DFT results

At the r²SCAN level, PtPdSi$_{2}$ [Pmn2$_{1}$] (uniaxial strain ε = +1.5% along [010]) shows a volume of 15.0 Å³ per atom.
As measured, AuZn (Pm-3m) has a volume of 16.23 Å³/atom (diffraction). At the PET-MAD-S 1.6 (machine-learned potential) level, B2 AuZn shows a volume of 15.6 Å³ per atom.
At the rVV10 level, GeBi$_{3}$InTe$_{7}$ [P3m1] (external pressure of 1 GPa) shows a volume of 33.2 Å³ per atom.
According to GGA-PBE, beryllium telluride [F$\bar{4}$3m] has a volume of 22.5 Å³ per atom.